PBEsol gives InBNP (P3m1, no. 156) a bulk modulus B of 136 GPa.
MEAM (force field) predicts that PdCo<sub>2</sub> (P-3m1, no. 164) (-3% biaxial strain parallel to (0001)) has a volume of 12.0 Å³/atom.
PBE gives cubic GaMo<sub>4</sub>Se<sub>8</sub> (-0.8% biaxial strain parallel to (001)) (remark: doubtful) an electronic density of states near the Fermi level (within about 0.4 eV) of 0.369 states/eV per atom.
LDA predicts that B<sub>3</sub>InN<sub>2</sub>As<sub>2</sub> (P3m1, no. 156) has a volume of 12.0 Å³/atom.
PBE0@PBE predicts that SnAl<sub>2</sub>CaO<sub>6</sub> (R-3, no. 148) (at 3 gigapascals) has a calculated energy band gap of 6.73 eV.
PBE+U predicts that double perovskite MoNiBa<sub>2</sub>O<sub>6</sub> (Fm-3m, no. 225) has a lattice parameter along the a axis of 8.133 Å. Experiment gives MoNiBa2O6 (Fm-3m) a = 8.041 Å (295 K, neutron powder diffraction).
LDA predicts that rutile IrO<sub>2</sub> has an electronic density of states near the Fermi level (within about 0.2 eV) of 0.496 states/eV per atom.
r²SCAN predicts that tetragonal spinel V<sub>2</sub>CoO<sub>4</sub> has a magnetization M of 0.00 μB/atom. In experiments on V2CoO4 (spinel, Fd-3m), the saturation moment per atom is 0.171 μB.
PBEsol gives Cu<sub>2</sub>CsBr<sub>3</sub> (Cmcm, no. 63) (at the lattice parameters of CsCu<sub>2</sub>I<sub>3</sub>) a lowest optical phonon frequency at Γ (imaginary shown as negative) of -47.73 1/cm, an average ε<sub>∞</sub> of 3.432 and a long-wavelength refractive index n<sub>∞</sub> averaged over polarisation directions of 1.853.
PBE gives Zn<sub>2</sub>Cd<sub>3</sub>CuO<sub>6</sub> (P3m1, no. 156) a volume of 14.5 Å³/atom.
LDA gives S (Pbam, no. 55) (uniaxial strain ε = +1% along [001]) an electronic density of states near the Fermi level (within about 0.2 eV) of 0.471 states/eV per atom, a mean Fermi velocity ⟨v<sub>F</sub>⟩ of 8.007 10⁵ m/s and a stress along the uniaxial loading direction (positive for tension) of 2.240 GPa.
PET-MAD-S 1.6 (machine-learned potential) gives HfO<sub>2</sub> (P3<sub>1</sub>21, no. 152) (+3% shear deformation between [11-20] and [1-100]) a strain energy of 8.854 meV per atom and a shear stress of 0.334 GPa.
PBEsol predicts that Ni<sub>3</sub>Pd (R-3m, no. 166) has a ΔH<sub>f</sub> of 0.08 eV/atom.
PBEsol predicts that CuNi3Sn2Bi (Cm) (+1% uniaxial strain along [001]) has a lattice parameter along the a axis of 11.86 Å, a b of 3.979 Å, a unit cell dimension c of 5.277 Å, a D<sub>calc</sub> of 9.658 g cm⁻³, a mean distance to the closest neighbouring atom of 2.526 Å and a distance from bismuth to the closest atom in its first coordination shell of 2.558 Å.
PBE gives ordered Cd<sub>0.75</sub>Zn<sub>0.25</sub>S<sub>0.5</sub>Se<sub>0.5</sub> (Pm, no. 6) (uniaxial strain ε = -0.75% along [010]) a calculated E<sub>g</sub> (direct) of 0.595 eV.
WC gives an ultrathin sheet of VTe<sub>2</sub> a magnetization M of 0.18 μB/atom.
GW (G0W0 from PBEsol) gives zinc-blende ZnSe (F-43m, no. 216) a calculated energy band gap of 2.31 eV. Experimentally, it has a band gap of 2.7 eV (p-type).
GFN1-xTB (tight binding) predicts that Ga<sub>3</sub>O<sub>4</sub> (Fd-3m, no. 227) (uniaxial strain ε = +0.8% along [001]) has a volume of 11.8 Å³/atom.
PBE gives AlGdO<sub>3</sub> (R-3c, no. 167) (uniaxial strain ε = +3% along [1-100]) (remark: doubtful: the cells may differ in a second way, such as a distortion that only some of them made, so their differences needn't come from the stated change) a ⟨ε<sub>⊥</sub>⟩ of -0.623 %.
WC gives W<sub>2</sub>HfN<sub>3</sub> (P2/m, no. 10) a calculated energy band gap of 0.00 eV.
PBEsol gives LiGaTaP3 (Ama2) (on the lattice of LiAlTaP3) a calculated energy band gap of 0.00 eV.
HSE06 predicts that Se (R-3, no. 148) has a calculated E<sub>g</sub> (direct) of 2.301 eV. Experimentally, Se (P3221) has a smallest direct gap of 1.95 eV (at an unstated temperature).
r2SCAN+D3(BJ) gives MgHg2SnO5 (P3m1) a volume of 13.6 Å³/atom.
revTPSS predicts that Cr2WTaP4 (No. 38) (remark: doubtful: it includes the strain energy of another functional's geometry) has a ΔH<sub>f</sub> of -0.56 eV/atom.
HSE06 predicts that ordered Sc<sub>0.5</sub>In<sub>0.5</sub>N (P4/mmm, no. 123) (uniaxial strain ε = -1.5% along [100]) has a calculated energy band gap of 1.67 eV.
MS2 gives BiCuOCl<sub>2</sub> (Cmcm, no. 63) (remark: doubtful: the gap is so narrow that the bands may be inverted) a harmonic average of the effective mass of holes over crystal directions of 2.258 m0.
PBE gives GaScO<sub>3</sub> (R3c, no. 161) a volume of 11.0 Å³/atom.
PBE gives a sheet of PdTaNbS6 (+6% uniaxial strain along a shortest lattice vector) an electronic density of states near the Fermi level (within about 0.2 eV) of 0.086 states/eV per atom, a strain energy of 34.30 meV per atom and a σ<sub>2D</sub> (uniaxial, tensile positive) of 5.399 N/m.
rev-vdW-DF2 gives WC-type NbN (P-6m2, no. 187) an electronic density of states near the Fermi level (within about 0.2 eV) of 0.120 states/eV per atom, a Voigt–Reuss–Hill shear modulus of 214.8 GPa, a polycrystalline Young's modulus (Hill) of 526.5 GPa, an energy difference ΔE with respect to the I41md phase of -31.21 meV per atom, a polycrystalline Poisson's ratio ν (Hill average) of 0.226 and a longitudinal acoustic velocity (polycrystalline average) of 8.664 km/s. Experiment gives NbN (hexagonal epsilon, P63/mmc) a shear modulus of 201 GPa (ceramic, 300 K, ultrasonic measurements). Experiment gives NbN (hexagonal epsilon-NbN, P63/mmc) a Poisson's ratio of 0.272 (ceramic, 300 K, ultrasonic interferometry) and a longitudinal speed of sound of 8.77 km/s (ceramic, 300 K, ultrasonic interferometry). Experiment gives NbN (hexagonal) a Young's modulus of 480 GPa.
PBEsol predicts that Ca<sub>5</sub>As<sub>3</sub>H (P6<sub>3</sub>/mcm, no. 193) (+1% biaxial strain parallel to (0001)) has an effective mass of electrons of 0.92 m0.
PBE+D3 predicts that SnPI (Cm, no. 8) (+1.12% shear deformation between [010] and [001]) has a calculated E<sub>g</sub> (direct) of 0.570 eV.
PBEsol predicts that MnNi<sub>3</sub> (Pm-3m, no. 221) (at the lattice parameters of Be<sub>3</sub>Mn) has a magnetization M of 0.83 μB/atom. Experimentally, unstrained MnNi3 (phase not stated) has a saturation moment per atom of 1.02 μB.